How well do first-principles methods describe SrHgPb (P63mc)?

Lattice constant c
- calculated, r²SCAN: 8.303 Å
- experiment: 8.172 Å (cell quoted from ICSD entry 602710)

Lattice constant a
- calculated, r²SCAN: 5.046 Å
- experiment: 4.995 Å (cell quoted from ICSD entry 602710)